We ran DFT (r2SCAN) on γ-BeLi2O4Si and found that its lattice contribution to the thermal conductivity along a at 300 K (Boltzmann transport, r2SCAN functional) is 13.12 W/m-K, its b-axis lattice thermal conductivity at 300 K from the Boltzmann transport equation with r2SCAN is 14.14 W/m-K, its lattice thermal conductivity along [001] at 300 K obtained by solving the BTE with r2SCAN force constants is 19.15 W/m-K, its phonon mean free path at 50% cumulative lattice thermal conductivity at 300 K (BTE, r2SCAN) is 79.0 nm, its lattice contribution to the thermal conductivity at 300 K (directional average, single isotope per element, r2SCAN + BTE) is 15.60 W/m-K and its four-phonon (4ph) share of scattering among the phonons responsible for heat transport at 300 K from the Peierls–Boltzmann equation in r2SCAN is 5.0 %.

When tetragonal Cd2Se4SrZn (I-4) is calculated with r2SCAN+rVV10, the lattice contribution to the thermal conductivity along a at 300 K (Boltzmann transport, r2SCAN functional) is 0.93 W/m-K, the b-axis lattice thermal conductivity at 300 K from the Boltzmann transport equation with r2SCAN is 0.93 W/m-K, the lattice thermal conductivity along [001] at 300 K obtained by solving the BTE with r2SCAN force constants is 0.63 W/m-K, the phonon mean free path at 50% cumulative lattice thermal conductivity at 300 K (BTE, r2SCAN) is 4.5 nm, the lattice contribution to the thermal conductivity at 300 K (directional average, single isotope per element, r2SCAN + BTE) is 0.83 W/m-K and the four-phonon (4ph) share of scattering among the phonons responsible for heat transport at 300 K from the Peierls–Boltzmann equation in r2SCAN is 18.8 %.

When monoclinic Cd2HgS3 (Cc) is calculated with r2SCAN+rVV10, the lattice contribution to the thermal conductivity along a at 300 K (Boltzmann transport, r2SCAN functional) is 1.01 W/m-K, the b-axis lattice thermal conductivity at 300 K from the Boltzmann transport equation with r2SCAN is 0.83 W/m-K, the lattice thermal conductivity along [001] at 300 K obtained by solving the BTE with r2SCAN force constants is 1.01 W/m-K, the phonon mean free path at 50% cumulative lattice thermal conductivity at 300 K (BTE, r2SCAN) is 8.0 nm, the lattice contribution to the thermal conductivity at 300 K (directional average, single isotope per element, r2SCAN + BTE) is 0.96 W/m-K and the four-phonon (4ph) share of scattering among the phonons responsible for heat transport at 300 K from the Peierls–Boltzmann equation in r2SCAN is 33.0 %.

When AgInSnSe4 (I-4) is calculated with r2SCAN+rVV10, the lattice contribution to the thermal conductivity along a at 300 K (Boltzmann transport, r2SCAN functional) is 2.00 W/m-K, the b-axis lattice thermal conductivity at 300 K from the Boltzmann transport equation with r2SCAN is 2.00 W/m-K, the lattice thermal conductivity along [001] at 300 K obtained by solving the BTE with r2SCAN force constants is 2.04 W/m-K, the phonon mean free path at 50% cumulative lattice thermal conductivity at 300 K (BTE, r2SCAN) is 61.8 nm, the lattice contribution to the thermal conductivity at 300 K (directional average, single isotope per element, r2SCAN + BTE) is 2.03 W/m-K and the four-phonon (4ph) share of scattering among the phonons responsible for heat transport at 300 K from the Peierls–Boltzmann equation in r2SCAN is 19.2 %. Experiment gives AgInSnSe4 (alloy, I-42d) a thermal conductivity of 0.47 W/(m K) (295 K).

We ran DFT (r2SCAN) on monoclinic AlCdCuS3 (Cm) and found that its lattice contribution to the thermal conductivity along a at 300 K (Boltzmann transport, r2SCAN functional) is 4.94 W/m-K, its b-axis lattice thermal conductivity at 300 K from the Boltzmann transport equation with r2SCAN is 6.93 W/m-K, its lattice thermal conductivity along [001] at 300 K obtained by solving the BTE with r2SCAN force constants is 5.09 W/m-K, its phonon mean free path at 50% cumulative lattice thermal conductivity at 300 K (BTE, r2SCAN) is 169.8 nm, its lattice contribution to the thermal conductivity at 300 K (directional average, single isotope per element, r2SCAN + BTE) is 5.80 W/m-K and its four-phonon (4ph) share of scattering among the phonons responsible for heat transport at 300 K from the Peierls–Boltzmann equation in r2SCAN is 17.7 %.

When tetragonal Ga2La2OSc2 (I4/mmm) is calculated with DFT (r2SCAN) (remark: without scattering by electrons; metallic, and in good metals electrons carry most of the heat; the lattice part leaves out scattering by electrons, so may be too high), the lattice contribution to the thermal conductivity along a at 300 K (Boltzmann transport, r2SCAN functional) is 8.52 W/m-K, the b-axis lattice thermal conductivity at 300 K from the Boltzmann transport equation with r2SCAN is 8.52 W/m-K, the lattice thermal conductivity along [001] at 300 K obtained by solving the BTE with r2SCAN force constants is 3.64 W/m-K, the lattice contribution to the thermal conductivity at 300 K (directional average, single isotope per element, r2SCAN + BTE) is 6.91 W/m-K and the LTC in the direction of easiest heat flow at 300 K from the phonon Boltzmann equation at the r2SCAN level is 8.52 W/m-K.

We ran DFT (r2SCAN) on chalcopyrite AlCuS2 and found that its lattice contribution to the thermal conductivity along a at 300 K (Boltzmann transport, r2SCAN functional) is 7.07 W/m-K, its b-axis lattice thermal conductivity at 300 K from the Boltzmann transport equation with r2SCAN is 7.07 W/m-K, its lattice thermal conductivity along [001] at 300 K obtained by solving the BTE with r2SCAN force constants is 6.87 W/m-K, its phonon mean free path at 50% cumulative lattice thermal conductivity at 300 K (BTE, r2SCAN) is 318.6 nm, its lattice contribution to the thermal conductivity at 300 K (directional average, single isotope per element, r2SCAN + BTE) is 7.03 W/m-K and its four-phonon (4ph) share of scattering among the phonons responsible for heat transport at 300 K from the Peierls–Boltzmann equation in r2SCAN is 14.7 %.

When AgGaTe2 (I-42d) is calculated with r2SCAN+rVV10, the lattice contribution to the thermal conductivity along a at 300 K (Boltzmann transport, r2SCAN functional) is 1.58 W/m-K, the b-axis lattice thermal conductivity at 300 K from the Boltzmann transport equation with r2SCAN is 1.58 W/m-K, the lattice thermal conductivity along [001] at 300 K obtained by solving the BTE with r2SCAN force constants is 1.53 W/m-K, the phonon mean free path at 50% cumulative lattice thermal conductivity at 300 K (BTE, r2SCAN) is 43.2 nm, the lattice contribution to the thermal conductivity at 300 K (directional average, single isotope per element, r2SCAN + BTE) is 1.57 W/m-K and the four-phonon (4ph) share of scattering among the phonons responsible for heat transport at 300 K from the Peierls–Boltzmann equation in r2SCAN is 26.6 %. As measured, AgGaTe2 (I-42d) has a thermal conductivity of 1 W/(m K) (chalcopyrite, 300 K).

When orthorhombic AlO6Sc3 (Cmc2_1) is calculated with DFT (r2SCAN), the lattice contribution to the thermal conductivity along a at 300 K (Boltzmann transport, r2SCAN functional) is 4.63 W/m-K, the b-axis lattice thermal conductivity at 300 K from the Boltzmann transport equation with r2SCAN is 3.19 W/m-K, the lattice thermal conductivity along [001] at 300 K obtained by solving the BTE with r2SCAN force constants is 5.65 W/m-K, the phonon mean free path at 50% cumulative lattice thermal conductivity at 300 K (BTE, r2SCAN) is 17.0 nm, the lattice contribution to the thermal conductivity at 300 K (directional average, single isotope per element, r2SCAN + BTE) is 4.49 W/m-K and the four-phonon (4ph) share of scattering among the phonons responsible for heat transport at 300 K from the Peierls–Boltzmann equation in r2SCAN is 9.2 %.

We ran DFT (r2SCAN) on rhombohedral BiO3Sc (R3c) and found that its lattice contribution to the thermal conductivity along a at 300 K (Boltzmann transport, r2SCAN functional) is 3.35 W/m-K, its b-axis lattice thermal conductivity at 300 K from the Boltzmann transport equation with r2SCAN is 3.35 W/m-K, its lattice thermal conductivity along [001] at 300 K obtained by solving the BTE with r2SCAN force constants is 3.48 W/m-K, its phonon mean free path at 50% cumulative lattice thermal conductivity at 300 K (BTE, r2SCAN) is 37.3 nm, its lattice contribution to the thermal conductivity at 300 K (directional average, single isotope per element, r2SCAN + BTE) is 3.39 W/m-K and its four-phonon (4ph) share of scattering among the phonons responsible for heat transport at 300 K from the Peierls–Boltzmann equation in r2SCAN is 17.4 %.

We ran DFT (r2SCAN) on rock salt InN and found that its lattice contribution to the thermal conductivity along a at 300 K (Boltzmann transport, r2SCAN functional) is 14.48 W/m-K, its b-axis lattice thermal conductivity at 300 K from the Boltzmann transport equation with r2SCAN is 14.48 W/m-K, its lattice thermal conductivity along [001] at 300 K obtained by solving the BTE with r2SCAN force constants is 14.48 W/m-K, its phonon mean free path at 50% cumulative lattice thermal conductivity at 300 K (BTE, r2SCAN) is 55.8 nm, its lattice contribution to the thermal conductivity at 300 K (directional average, single isotope per element, r2SCAN + BTE) is 14.50 W/m-K and its four-phonon (4ph) share of scattering among the phonons responsible for heat transport at 300 K from the Peierls–Boltzmann equation in r2SCAN is 9.6 %. In the lab, InN (P63mc) shows a thermal conductivity of 120 W/(m K) (295 K) and a thermal conductivity of 1.2 W/(cm K).

We ran DFT (r2SCAN) on Sr4PtO6 (R-3c) and found that its lattice contribution to the thermal conductivity along a at 300 K (Boltzmann transport, r2SCAN functional) is 3.44 W/m-K, its b-axis lattice thermal conductivity at 300 K from the Boltzmann transport equation with r2SCAN is 3.44 W/m-K, its lattice thermal conductivity along [001] at 300 K obtained by solving the BTE with r2SCAN force constants is 4.20 W/m-K, its phonon mean free path at 50% cumulative lattice thermal conductivity at 300 K (BTE, r2SCAN) is 22.3 nm, its lattice contribution to the thermal conductivity at 300 K (directional average, single isotope per element, r2SCAN + BTE) is 3.70 W/m-K and its four-phonon (4ph) share of scattering among the phonons responsible for heat transport at 300 K from the Peierls–Boltzmann equation in r2SCAN is 5.3 %.

We ran DFT (r2SCAN) on rhombohedral O13Pb4RhSb3 (R3m) and found that its lattice contribution to the thermal conductivity along a at 300 K (Boltzmann transport, r2SCAN functional) is 1.49 W/m-K, its b-axis lattice thermal conductivity at 300 K from the Boltzmann transport equation with r2SCAN is 1.49 W/m-K, its lattice thermal conductivity along [001] at 300 K obtained by solving the BTE with r2SCAN force constants is 1.45 W/m-K, its phonon mean free path at 50% cumulative lattice thermal conductivity at 300 K (BTE, r2SCAN) is 2.4 nm, its lattice contribution to the thermal conductivity at 300 K (directional average, single isotope per element, r2SCAN + BTE) is 1.48 W/m-K and its four-phonon (4ph) share of scattering among the phonons responsible for heat transport at 300 K from the Peierls–Boltzmann equation in r2SCAN is 24.9 %.

When orthorhombic AsCaNaO4 (Pnma) is calculated with DFT (r2SCAN), the lattice contribution to the thermal conductivity along a at 300 K (Boltzmann transport, r2SCAN functional) is 3.12 W/m-K, the b-axis lattice thermal conductivity at 300 K from the Boltzmann transport equation with r2SCAN is 4.17 W/m-K, the lattice thermal conductivity along [001] at 300 K obtained by solving the BTE with r2SCAN force constants is 3.79 W/m-K, the phonon mean free path at 50% cumulative lattice thermal conductivity at 300 K (BTE, r2SCAN) is 23.2 nm, the lattice contribution to the thermal conductivity at 300 K (directional average, single isotope per element, r2SCAN + BTE) is 3.71 W/m-K and the four-phonon (4ph) share of scattering among the phonons responsible for heat transport at 300 K from the Peierls–Boltzmann equation in r2SCAN is 7.4 %.

When tetragonal IrNa4O4 (I4/m) is calculated with DFT (r2SCAN) (remark: without scattering by spins), the lattice contribution to the thermal conductivity along a at 300 K (Boltzmann transport, r2SCAN functional) is 4.83 W/m-K, the b-axis lattice thermal conductivity at 300 K from the Boltzmann transport equation with r2SCAN is 4.83 W/m-K, the lattice thermal conductivity along [001] at 300 K obtained by solving the BTE with r2SCAN force constants is 4.16 W/m-K, the lattice contribution to the thermal conductivity at 300 K (directional average, single isotope per element, r2SCAN + BTE) is 4.61 W/m-K and the LTC in the direction of easiest heat flow at 300 K from the phonon Boltzmann equation at the r2SCAN level is 4.83 W/m-K.

We ran DFT (r2SCAN) on rhombohedral Gd3InO6 (R-3) (remark: without scattering by spins) and found that its lattice contribution to the thermal conductivity along a at 300 K (Boltzmann transport, r2SCAN functional) is 11.12 W/m-K, its b-axis lattice thermal conductivity at 300 K from the Boltzmann transport equation with r2SCAN is 11.12 W/m-K, its lattice thermal conductivity along [001] at 300 K obtained by solving the BTE with r2SCAN force constants is 9.69 W/m-K, its lattice contribution to the thermal conductivity at 300 K (directional average, single isotope per element, r2SCAN + BTE) is 10.71 W/m-K and its LTC in the direction of easiest heat flow at 300 K from the phonon Boltzmann equation at the r2SCAN level is 11.12 W/m-K.

We ran DFT (r2SCAN) on zinc blende SZn and found that its lattice contribution to the thermal conductivity along a at 300 K (Boltzmann transport, r2SCAN functional) is 36.18 W/m-K, its b-axis lattice thermal conductivity at 300 K from the Boltzmann transport equation with r2SCAN is 36.18 W/m-K, its lattice thermal conductivity along [001] at 300 K obtained by solving the BTE with r2SCAN force constants is 36.18 W/m-K, its phonon mean free path at 50% cumulative lattice thermal conductivity at 300 K (BTE, r2SCAN) is 291.9 nm, its lattice contribution to the thermal conductivity at 300 K (directional average, single isotope per element, r2SCAN + BTE) is 40.80 W/m-K and its four-phonon (4ph) share of scattering among the phonons responsible for heat transport at 300 K from the Peierls–Boltzmann equation in r2SCAN is 18.0 %. Experimentally, SZn (F-43m) has a thermal conductivity of 0.27 W/(cm K) (cubic, 300 K) and a thermal conductivity of 26.6 W/(m K) (cubic, single crystal, 298 K).

We ran r2SCAN+rVV10 on orthorhombic S2Sc2Te (Immm) and found that its lattice contribution to the thermal conductivity along a at 300 K (Boltzmann transport, r2SCAN functional) is 6.89 W/m-K, its b-axis lattice thermal conductivity at 300 K from the Boltzmann transport equation with r2SCAN is 8.27 W/m-K, its lattice thermal conductivity along [001] at 300 K obtained by solving the BTE with r2SCAN force constants is 5.33 W/m-K, its phonon mean free path at 50% cumulative lattice thermal conductivity at 300 K (BTE, r2SCAN) is 25.1 nm, its lattice contribution to the thermal conductivity at 300 K (directional average, single isotope per element, r2SCAN + BTE) is 6.93 W/m-K and its four-phonon (4ph) share of scattering among the phonons responsible for heat transport at 300 K from the Peierls–Boltzmann equation in r2SCAN is 15.9 %.

When tetragonal GeIn2Te (I-42d) is calculated with r2SCAN+rVV10, the lattice contribution to the thermal conductivity along a at 300 K (Boltzmann transport, r2SCAN functional) is 5.66 W/m-K, the b-axis lattice thermal conductivity at 300 K from the Boltzmann transport equation with r2SCAN is 5.66 W/m-K, the lattice thermal conductivity along [001] at 300 K obtained by solving the BTE with r2SCAN force constants is 4.91 W/m-K, the phonon mean free path at 50% cumulative lattice thermal conductivity at 300 K (BTE, r2SCAN) is 96.0 nm, the lattice contribution to the thermal conductivity at 300 K (directional average, single isotope per element, r2SCAN + BTE) is 5.47 W/m-K and the four-phonon (4ph) share of scattering among the phonons responsible for heat transport at 300 K from the Peierls–Boltzmann equation in r2SCAN is 22.9 %.

When rhombohedral KLaTe2 (R-3m) is calculated with DFT (r2SCAN), the lattice contribution to the thermal conductivity along a at 300 K (Boltzmann transport, r2SCAN functional) is 3.22 W/m-K, the b-axis lattice thermal conductivity at 300 K from the Boltzmann transport equation with r2SCAN is 3.22 W/m-K, the lattice thermal conductivity along [001] at 300 K obtained by solving the BTE with r2SCAN force constants is 1.42 W/m-K, the phonon mean free path at 50% cumulative lattice thermal conductivity at 300 K (BTE, r2SCAN) is 21.2 nm, the lattice contribution to the thermal conductivity at 300 K (directional average, single isotope per element, r2SCAN + BTE) is 2.66 W/m-K and the four-phonon (4ph) share of scattering among the phonons responsible for heat transport at 300 K from the Peierls–Boltzmann equation in r2SCAN is 14.3 %.

When tetragonal Ag2MgS4Si (I-42m) is calculated with DFT (r2SCAN), the lattice contribution to the thermal conductivity along a at 300 K (Boltzmann transport, r2SCAN functional) is 1.38 W/m-K, the b-axis lattice thermal conductivity at 300 K from the Boltzmann transport equation with r2SCAN is 1.38 W/m-K, the lattice thermal conductivity along [001] at 300 K obtained by solving the BTE with r2SCAN force constants is 0.77 W/m-K, the phonon mean free path at 50% cumulative lattice thermal conductivity at 300 K (BTE, r2SCAN) is 4.1 nm, the lattice contribution to the thermal conductivity at 300 K (directional average, single isotope per element, r2SCAN + BTE) is 1.19 W/m-K and the four-phonon (4ph) share of scattering among the phonons responsible for heat transport at 300 K from the Peierls–Boltzmann equation in r2SCAN is 26.5 %.

When rhombohedral Al4As4CdSe (R3m) is calculated with DFT (r2SCAN), the lattice contribution to the thermal conductivity along a at 300 K (Boltzmann transport, r2SCAN functional) is 21.21 W/m-K, the b-axis lattice thermal conductivity at 300 K from the Boltzmann transport equation with r2SCAN is 21.21 W/m-K, the lattice thermal conductivity along [001] at 300 K obtained by solving the BTE with r2SCAN force constants is 5.53 W/m-K, the phonon mean free path at 50% cumulative lattice thermal conductivity at 300 K (BTE, r2SCAN) is 80.5 nm, the lattice contribution to the thermal conductivity at 300 K (directional average, single isotope per element, r2SCAN + BTE) is 16.12 W/m-K and the four-phonon (4ph) share of scattering among the phonons responsible for heat transport at 300 K from the Peierls–Boltzmann equation in r2SCAN is 15.7 %.

When tetragonal GeO4Si (I-4) is calculated with DFT (r2SCAN), the lattice contribution to the thermal conductivity along a at 300 K (Boltzmann transport, r2SCAN functional) is 14.44 W/m-K, the b-axis lattice thermal conductivity at 300 K from the Boltzmann transport equation with r2SCAN is 14.44 W/m-K, the lattice thermal conductivity along [001] at 300 K obtained by solving the BTE with r2SCAN force constants is 9.41 W/m-K, the phonon mean free path at 50% cumulative lattice thermal conductivity at 300 K (BTE, r2SCAN) is 22.5 nm, the lattice contribution to the thermal conductivity at 300 K (directional average, single isotope per element, r2SCAN + BTE) is 12.88 W/m-K and the four-phonon (4ph) share of scattering among the phonons responsible for heat transport at 300 K from the Peierls–Boltzmann equation in r2SCAN is 35.5 %.

We ran DFT (r2SCAN) on tetragonal BeS2Zn (I-42d) and found that its lattice contribution to the thermal conductivity along a at 300 K (Boltzmann transport, r2SCAN functional) is 21.27 W/m-K, its b-axis lattice thermal conductivity at 300 K from the Boltzmann transport equation with r2SCAN is 21.27 W/m-K, its lattice thermal conductivity along [001] at 300 K obtained by solving the BTE with r2SCAN force constants is 20.95 W/m-K, its phonon mean free path at 50% cumulative lattice thermal conductivity at 300 K (BTE, r2SCAN) is 243.7 nm, its lattice contribution to the thermal conductivity at 300 K (directional average, single isotope per element, r2SCAN + BTE) is 22.24 W/m-K and its four-phonon (4ph) share of scattering among the phonons responsible for heat transport at 300 K from the Peierls–Boltzmann equation in r2SCAN is 7.0 %.